Within revPBE, TiWC (P3m1, No. 156) is found to have a density of states within about 0.2 eV of the Fermi energy of 0.321 states/eV per atom and an average v$_{F}$ of 2.180 10⁵ m/s. Within r2SCAN+SOC, TiTaMo$_{2}$ (Fm-3m, No. 225) is found to have a ΔH$_{f}$ of -0.1 eV atom⁻¹. L21 MgNi$_{2}$Sn was studied in r2SCAN, where its density of states within about 0.2 eV of the Fermi energy equals 0.485 states/eV per atom and its average v$_{F}$ equals 6.659 10⁵ m/s. Within revTPSS, WTaCSi (Pmm2, No. 25) is found to have a density of states within about 0.2 eV of the Fermi energy of 0.406 states/eV per atom and an average v$_{F}$ of 4.022 10⁵ m/s. Within PBE+D3(BJ), CdO (Fm-3m) (-1.5% biaxial strain in the (111) plane) is found to have a frequency of the lowest Γ-point optical mode (negative values denote imaginary frequencies) of 258.1 cm⁻¹. LaYRu$_{6}$B$_{4}$ (P6/mmm, No. 191) was studied in vdW-DF-cx (remark: doubtful: it includes the strain energy of another functional's geometry), where its ΔH$_{f}$ equals -0.4 eV atom⁻¹. Within HSE06@PBE, AlBAs2 (P-4m2) (+2% biaxial strain in the (001) plane, other dimensions held) is found to have a calculated VBM–CBM gap of 1.4 eV. Within PBEsol, θ-TaN (P-6m2) (+0.75% uniaxial strain along [1-100]) is found to have a frequency of the lowest Γ-point optical mode (negative values denote imaginary frequencies) of 524.3 cm⁻¹. B32 LiGa was studied in SevenNet-0 (machine-learned potential), where its ΔH$_{f}$ equals -0.3 eV atom⁻¹. In the lab, it shows a formation enthalpy of -69 kJ/mol, or -0.36 eV per atom (by direct reaction calorimetry). Al$_{2}$BAs$_{3}$ (I-4m2, No. 119) ((110) plane strained biaxially by -1.5%) was studied in PET-MAD-S 1.6 (machine-learned potential), where its directionally averaged lattice thermal conductivity κ$_{L}$ at room temperature equals 61.85 W/(m K), its κ$_{L}$ perpendicular to c at room temperature equals 70.40 W/(m K) and its directionally averaged lattice thermal conductivity at room temperature without isotope scattering equals 62.46 W/(m K). Within PET-MAD-S 1.6 (machine-learned potential), AuCu$_{2}$In (P-3m1, No. 164) is found to have a frequency of the lowest Γ-point optical mode (negative values denote imaginary frequencies) of 66.02 cm⁻¹. Within PBEsol, Ti$_{2}$CS (P6$_{3}$/mmc, No. 194) (at a pressure of 10 GPa) is found to have a resistivity ρ at 300 K of 12 micro-ohm cm. When Ti2CS (MAX phase, P63/mmc) at ambient pressure is measured, the resistivity is 52 μΩ cm (300 K, residual resistivity ratio 2.3). HfPtSi (Pnma) was studied in PBEsol, where its cell volume per atom equals 16 A^3/atom. When it is measured, the volume is 15.91 Å³/atom (diffraction). Within PBEsol, ScGaN2 (R-3m) (at 16 GPa) is found to have a frequency of the lowest Γ-point optical mode (negative values denote imaginary frequencies) of 167.9 cm⁻¹, a directionally averaged lattice thermal conductivity κ$_{L}$ at room temperature of 20.28 W/(m K), a κ$_{L}$ perpendicular to c at room temperature of 21.86 W/(m K), a c-axis lattice thermal conductivity at room temperature of 17.11 W/(m K) and a directionally averaged lattice thermal conductivity at room temperature without isotope scattering of 20.52 W/(m K). LuC$_{2}$ (I4/mmm, No. 139) (cell parameters taken from YC$_{2}$) was studied in PBEsol, where its density of states within about 0.2 eV of the Fermi energy equals 0.250 states/eV per atom, its average v$_{F}$ equals 9.612 10⁵ m/s, its Drude plasma energy ħω_p averaged over directions equals 7.066 eV, its ħω_p,ab equals 6.633 eV, its c-axis unscreened plasma energy equals 7.861 eV and its bulk resistivity × MFP, directional mean equals 10.14 10⁻¹⁶ Ω m². Within PET-OMAD-S (machine-learned potential), B2 PdBe (Pm-3m, No. 221) is found to have a cell volume per atom of 11 A^3/atom. As measured, it has a volume of 11.13 Å³/atom (diffraction).